wurtzite gallium monoarsenide (P63mc, hexagonal) / DFT-PBEsol / volume: 23 Å³/atom [observed: GaAs (F-43m): volume = 22.59 Å³/atom (diffraction)]
GeSiN2O (P21), -2% biaxial strain in the (100) plane / PBE0@PBE / calculated smallest valence-to-conduction band gap at the same k-point: 6.176 eV
SrPd2As2 (I4/mmm, tetragonal), under biaxial strain of +1% in the (001) plane / PET-OMat-S (machine-learned potential) / volume: 21 Å³/atom
NiPt (R-3m, rhombohedral) / DFT-PBE / DOS within ~0.2 eV of EF: 1.460 states/eV per atom / average electron speed at the Fermi level: 3.280 10⁵ m/s / spin polarisation near the Fermi level: -67.43 % / maximum spin magnetic moment on a single atom: 0.806 μB [observed: Ni0.5Pt0.5 (alloy, Fm-3m): ordered moment = 0.28 μB (for Ni, magnetic diffuse neutron scattering)]